With SCAN, we obtain for CrRaS2 in #129 ((100)-layered antiferromagnetic order) (remark: doubtful: it includes the strain energy of another functional's geometry) a total energy with respect to the ferromagnetically initialized calculation of 3.37 meV per Cr atom.
With HSE03, we obtain for Ge2Mn3Zn in #191 a computed electronic band gap of 0.00 eV.
With mBJ, we obtain for CuMnO2 in #2 (-1% uniaxial strain parallel to [100]) a highest spin magnetic moment among all atomic sites of 3.553 μB. In the lab, unstrained CuMnO2 (triclinic, magnetically ordered, P-1) shows an ordered moment of 3.05 μB (powder, for Mn, earlier neutron diffraction).
With rVV10, we obtain for C9H5N in #2 (at 1 GPa) a reciprocal of the direction-averaged inverse hole effective mass of 2.564 m_0.